Computed values

Measurements on LuPO4 (I41/amd) find a volume of 11.45 Å³/atom (diffraction). At the optB86b-vdW level, zircon-type lutetium phosphate [I4_1/amd] shows a V/N of 11.6 A^3/atom.
As measured, BaCrO4 (Pnma) has a band gap of 2.63 eV (powder, UV-visible diffuse reflectance). At the PBE0 level, hashemite (barium chromate) shows a computed band gap of 5.32 eV.
According to G₀W₀@PBE, strontiofluorite (strontium fluoride) (on the r2SCAN structure) has a computed direct band gap of 10.89 eV.
According to PBEsol, Bi2SrO6 [P-31m] has a formation energy of -1.42 eV atom⁻¹.
In experiments on NdB4 (P4/mbm), the formation enthalpy is -266 kJ/mol (give or take 0.016, at 298 K). According to BEEF-vdW, with its ensemble's spread, NdB4 [P4/mbm] has a formation energy of -0.57 eV atom⁻¹.
According to HSE06, LiMgVO4 [Cmcm] has a high-frequency dielectric constant of 3.26.
At the CAM-B3LYP level, GaMo4S8 [F-43m] (on the r2SCAN structure) shows a computed direct band gap of 3.68 eV.
In the lab, BiSbTeSe2 (alloy, R-3m) shows a static permittivity of 200 (in the basal plane, Drude-Lorentz fit of far-infrared reflectivity). According to r²SCAN+D4, BiSbTeSe2 [R3m] has a static k value of 76.9.
According to vdW-DF-cx, BaV2O6·H2O [P2_12_12_1] has an incompressibility of 34 GPa.
Experiment gives TaB2 (P6/mmm) a volume of 8.81 Å³/atom (diffraction). At the BEEF-vdW level, hexagonal tantalum diboride shows a V/N of 9.2 A^3/atom.
In the lab, K2Ti6O13 (C2/m) shows a volume of 12.73 Å³/atom (diffraction). At the r2SCAN level, jeppeite (potassium hexatitanate) shows a V/N of 12.7 A^3/atom.
In experiments on HfAl2 (P63/mmc), a = 5.241, c = 8.674 Å (powder X-ray diffraction). At the r²SCAN-L level, C14 HfAl2 [P63/mmc] shows a length of lattice vector a of 5.216 Å and a cell length c of 8.629 Å.
Experiment gives GaP (F-43m) a static permittivity of 11.1 (zincblende, 298 K). According to RPBE, zinc-blende gallium phosphide has a static k value of 13.0.
According to r²SCAN+rVV10, Re3B [Cmcm] (remark: from a calculation that gave no moduli) has an elastic constant C11 of 632 GPa, an elastic constant C12 of 285 GPa, an elastic constant C13 of 283 GPa, an elastic constant C33 of 612 GPa, an elastic constant C44 of -17.2 GPa and an elastic constant C66 of 247 GPa.
In experiments on Zn3As2 (P42/nmc), a = 8.32, c = 11.76 Å (Zn3P2 type). According to HSE06, zinc arsenide [P4_2/nmc] has a length of lattice vector a of 8.398 Å and a cell length c of 11.916 Å.
At the revTPSS level, A15 IrTi3 shows a magnetization M of 0.00 μB/atom.